DFT results

compound, space group, system, lab value, method, remark, result
monoclinic CoGe, C2/m, -, "a = 11.65, b = 3.807, c = 4.945 Å (on the paper's own axes), density = 8.24 g/cm³ (Ni3Sn4 type, pycnometric)", DFT (PBEsol), -, unit-cell edge length a 11.53 Å; lattice parameter b 3.722 Å; cell length c 4.874 Å; ρ 8.475 g cm⁻³; mean nearest-neighbour (NN) spacing 2.371 Å; lattice parameter β (conventional cell) 99.60 °
SnGeBi4Te8, C2/m, "sheet, 1 layer", -, DFT-LDA, -, IP 4.96 eV
WMo, #11, "(001) surface plane, thickness t = 5.1 Å", -, DFT (r2SCAN), -, work function 4.33 eV
O3-NaScO2, #166, "(11-20) surface plane, thickness t = 7.9 Å", -, DFT (PBEsol), -, IP 4.46 eV
SnGeO4, #65, "(100) surface plane, thickness t = 9.7 Å", -, PBE+D3(BJ), -, IP 7.61 eV
InGa3Se4, P3m1, "Zn substituting for Ga (site 3 of 3), 1 in 12", -, PBE+D3, "doubtful: a missing or small moment may come from starting with too little spin, or none", M_tot per cell 0.000 μB; maximum site-projected spin moment 0.000 μB
Pt2SSe2Te, P3m1, "neutral Pt vacancy (next to 6 Se), 24-atom cell", -, r²SCAN+rVV10, -, "near-Fermi-level density of states (DOS, window half-width ≈ 0.4 eV) 0.304 states/eV per atom"
TaNbCN, #25, -, -, rev-vdW-DF2, -, "near-Fermi-level density of states (DOS, window half-width ≈ 0.4 eV) 0.387 states/eV per atom"
MnHgSeTe, #156, -, -, DFT-LDA, not the ground state, net magnetization 1.23 μ_B/atom
InCo3BiS2, #166, "bismuth-site tin, on 1 of 4 sublattice sites", -, DFT (PBEsol), -, unit-cell edge length a 5.314 Å; cell length c 13.27 Å; avg. dopant–NN distance (8 neighbors) 2.688 Å; relative change in mean atomic volume -0.982 %
GaAlN2, #156, "neutral gallium vacancy defect, cell size N_atoms = 36", -, DFT (r2SCAN), doubtful, M_tot per cell 3 μB
YAuMg, #189, -, -, AM05, -, "near-Fermi-level density of states (DOS, window half-width ≈ 0.4 eV) 0.815 states/eV per atom"